Crystal	Space group	System	measured	Functional	Calculated band gap [eV]
hexagonal-diamond Ge	P63/mmc	-	-	HSE06	0.00
In5GaAs3Sb3	Pm	-	-	r2SCAN+rVV10	0.00
SiO2(110) surface	C2221	4.3-Å-thick slab	bulk SiO2 (amorphous, fused silica): band gap = 9.0 eV (298 K)	HSEsol	7.45
A-type Lu2O3	P-3m1	-	Lu2O3 (Ia-3): band gap = 5.79 eV (optical spectra)	HSEsol	5.50